Calculated properties

When HfGeO4 (space group Cmmm) is calculated with HSE06@PBE, the calculated band gap is 3.19 eV.

We ran PET-OMAD-S (machine-learned potential) on Tl3AsSe3 (space group R3m) and found that its volume is 27.8 Å³ per atom. Measurements on it find a volume of 28.50 Å³/atom (diffraction).